Computed values

Crystal & Symmetry & Case & lab value & Theory & Remark & Result \\
\hline
ScAl3C3 & P63/mmc & (10-10) surface & - & r2SCAN & - & ionization energy 4.0 eV \\
ilmenite NaSbO$_{3}$ & #148 & - & band gap 3.6 eV (ilmenite) & HSE06 & - & calculated least direct gap 4.86 eV; calculated band gap with spin-orbit coupling 4.69 eV \\
alpha-cristobalite SiO$_{2}$ & #92 & - & volume 14.27 Å³/atom (diffraction) & r2SCAN & - & volume 14 Å³/atom \\
trigonal Li$_{2}$Mg$_{2}$W$_{2}$O$_{9}$ & #165 & elements: metals & - & r2SCAN & - & energy of the cheapest swap of two unlike atoms -0.09 eV \\
monoclinic Ta$_{5}$Zn(0 0 1) slab & #11 & - & - & r2SCAN & on (001), next to Zn & energy of H2O's fragments side by side in r2SCAN -0.74 eV \\
hexagonal TaNF$_{2}$ & #194 & - & - & r2SCAN+rVV10 & - & calculated band gap 1.0 eV \\
triclinic CuScTi$_{2}$S$_{6}$ & #1 & - & - & r2SCAN & - & volume 20 Å³/atom \\
trigonal Li$_{2}$PbTe$_{2}$(01$\bar{1}$2) slab & #164 & - & - & r2SCAN & - & surface energy 0.3 J/m2 \\
orthorhombic Ni$_{2}$SnAs(1 1 0) slab & #57 & no spin & - & r2SCAN+rVV10 & - & work function 4.7 eV \\
ReO3-type AlF$_{3}$(1 0 0) slab & - & - & - & r2SCAN & - & surface energy 1.0 J/m2 \\
rhombohedral Lu$_{3}$ZnPO$_{3}$F$_{2}$ & #166 & - & - & r2SCAN & - & net magnetic moment 0.0 μB/atom \\
orthorhombic BiIn$_{2}$O$_{2}$F$_{5}$ & #62 & - & - & r2SCAN+rVV10 & - & bulk modulus 117 GPa \\
monoclinic La$_{2}$AlIrO$_{6}$(0 1 2) slab & #14 & - & - & PBEsol & may be polar & surface energy 1.7 J/m2 \\
Mn2Ti3SnO12 & P-421m & element: O & - & r2SCAN+U & - & energy of a vacancy of O in a face -0.49 eV \\
Sm2Pt2In & P4/mbm & - & - & r2SCAN & - & shear modulus 37 GPa; Young's modulus 98 GPa \\
orthorhombic BaLa$_{2}$Ni$_{3}$Sn$_{6}$ & #63 & - & - & r2SCAN & - & net magnetic moment 0.0 μB/atom \\
tetragonal Ra$_{2}$P & #122 & - & - & r2SCAN+D4 & - & density 6.14 g/cm³; energy above competing phases 23 meV/atom; states at Fermi level 0.18 per eV per atom \\
Al1 B2 Bi1 O6 & P$\bar{3}$1c, trigonal & - & - & r2SCAN & - & bulk modulus 172 GPa \\
tetragonal LaSb$_{2}$Se & #129 & - & - & r2SCAN+rVV10 & - & net magnetic moment 0.0 μB/atom \\
SnBiSb2 & R3m & - & - & r2SCAN+rVV10 & - & formation energy 0.0 eV/atom \\
orthorhombic TiFeSi$_{2}$(1 0 0) slab & #55 & - & - & r2SCAN & - & work function 4.0 eV \\
triclinic ordered CsSbTe$_{0.5}$S$_{1.5}$ & #2 & - & - & r2SCAN+rVV10 & - & formation energy -0.8 eV/atom \\
monoclinic TlGeAsO$_{6}$ & #10 & - & - & r2SCAN+rVV10 & - & volume 11 Å³/atom \\
tetragonal PbZn$_{6}$In$_{8}$Se$_{20}$ & #82 & - & - & HSE06 & - & calculated band gap 1.1 eV \\
V2O5 & Pnma & - & V2O5 (Pmmn): volume 12.65 Å³/atom (diffraction) & r2SCAN & - & volume 13 Å³/atom \\
orthorhombic Y$_{3}$SiC & #63 & - & - & r2SCAN & - & density 4.63 g/cm³; energy above competing phases 16 meV/atom; cohesive energy 5.55 eV/atom; states at Fermi level 0.36 per eV per atom \\
Sc$_{2}$GaC MAX phase & - & - & - & r2SCAN & - & net magnetic moment 0.0 μB/atom \\
TiReN3 & Cmcm & - & - & r2SCAN & - & density 9.23 g/cm³; cohesive energy 6.03 eV/atom; states at Fermi level 0.218 per eV per atom \\
triclinic BiSc$_{4}$Ti$_{3}$NbO$_{16}$ & #2 & - & - & r2SCAN & - & formation energy -3.2 eV/atom \\
trigonal BaAl$_{2}$C$_{2}$ & #164 & - & - & r2SCAN & - & bulk modulus 112 GPa \\
triclinic Ca$_{4}$HfN$_{4}$ & #2 & neutral Vac$_{N}$ & - & r2SCAN & unsure & change of the net moment by a vacancy 0.00 μB \\
tetragonal Li$_{7}$Ag$_{32}$AuF$_{40}$ & #75 & - & - & r2SCAN & - & density 7.12 g/cm³; energy above competing phases 36 meV/atom; cohesive energy 3.24 eV/atom; states at Fermi level 0.04 per eV per atom \\